Fe3Zr2Ge (P63/mmc) | r2SCAN | volume 15.1 Å^3/atom
LaCu3Fe4O12 (Im-3) | r2SCAN+U | compression modulus 205 GPa; vs experiment: bulk modulus 133 GPa (volume against hydrostatic pressure)